BaF₄Mg in Cmc2₁ / HSEsol / theoretical energy band gap 9.27 eV [experiment: optical gap 9.5 eV (absorption onset from transmission and excitation spectra)]
Ca₃SnTe₄ in R-3m / r2SCAN / theoretical energy band gap 1.61 eV
RbSnH in P21/m / HSE06 with spin-orbit coupling / theoretical energy band gap 0.95 eV
monoclinic MgO₄W / HSE06 / theoretical energy band gap 4.88 eV [experiment: band gap 4.06 eV (wolframite, monoclinic)]